Calculations on NaTl2YF6 in #225 with HSE06 yield a calculated E_gap of 5.77 eV.

Calculations on AgGaSiS4 in #82 with DD-RSH-CAM with spin-orbit coupling yield a calculated E_gap of 4.36 eV.

Calculations on V5F12 in #143 with r²SCAN+U yield a calculated E_gap of 0.00 eV.

Calculations on SrMg4SiSb2 in #166 with HSE06 yield a calculated E_gap of 0.96 eV.

As measured, BiSb3Te6 (alloy, R-3m) has a band gap of 0.17 eV (FTIR absorption edge). Calculations on BiSb3Te6 in #160 with HSE06 yield a calculated E_gap of 0.54 eV.

With HSE06, we obtain for Ca2AgZn2P3 in #194 a calculated E_gap of 0.31 eV.

With PBE, we obtain for SrC2 in #205 a calculated E_gap of 3.20 eV.

Calculations on Sr3Cr10O16 in #11 with r²SCAN+U yield a calculated E_gap of 1.33 eV.

With HSE06, we obtain for ZnSnN2 in Pm a calculated E_gap of 1.22 eV.

Calculations on Na4Au2O in I4/mmm with HSE06 yield a calculated E_gap of 1.79 eV.

Calculations on Tl3PaSe4 in #217 with HSE06 yield a calculated E_gap of 1.18 eV.

With r2SCAN, we obtain for LiSiON in #33 a calculated E_gap of 5.13 eV.

With HSE06, we obtain for cubic perovskite KPaO3 a calculated E_gap of 5.03 eV.

With r²SCAN+U, we obtain for Ni3Mo2O8(SeO3) in P-1 a calculated E_gap of 2.80 eV.

With r²SCAN+U, we obtain for Li3MnF6 in #12 a calculated E_gap of 0.45 eV.

With r²SCAN+rVV10, we obtain for TaZnCN in P63mc a calculated E_gap of 0.44 eV.

With r2SCAN, we obtain for SrCaPb in #189 (spin-restricted) a calculated E_gap of 0.09 eV.

With r2SCAN, we obtain for LaBC5 in #6 a calculated E_gap of 0.00 eV.

As measured, PbHfO3 (perovskite, Pbam) has a band gap of 3.4 eV (optical measurement). Calculations on PbHfO3 in #161 with HSE06 yield a calculated E_gap of 4.02 eV.

Calculations on CsCdAsS3 in #40 with r2SCAN yield a calculated E_gap of 2.71 eV.

Calculations on Ce3Y4O12 in #146 with HSE06 yield a calculated E_gap of 3.87 eV.

Calculations on NaCoS2 in #166 (start: r²SCAN) with GW (G0W0 from r²SCAN) yield a calculated E_gap of 1.54 eV.

Calculations on SrMnFe3O7 in Cc with r²SCAN+U yield a calculated E_gap of 1.57 eV.

With HSE06, we obtain for NaCaScO3 in C2/m a calculated E_gap of 5.60 eV.

Calculations on LaIrC in P213 with PBE yield a calculated E_gap of 0.00 eV.

In experiments on Li3AlP2 (orthorhombic, Cmce), the band gap is 2.75 eV (approximate value). With LAK, we obtain for Li3AlP2 in #122 a calculated E_gap of 2.30 eV.

With r²SCAN+D4, we obtain for IrTeBr in #12 a calculated E_gap of 0.90 eV.

Calculations on CaMgCu2P2 in #164 with HSE06 yield a calculated E_gap of 0.18 eV.

Calculations on Dy2W3O12 in #15 with r2SCAN (remark: 4f levels left out) yield a calculated E_gap of 4.17 eV.

With HSE06, we obtain for TlBa2NbO6 in C2/m a calculated E_gap of 3.53 eV.

Calculations on Cs3Ni2F7 in #65 with r²SCAN+U yield a calculated E_gap of 4.67 eV.

With r²SCAN+rVV10, we obtain for LiGdBi in #62 a calculated E_gap of 0.00 eV.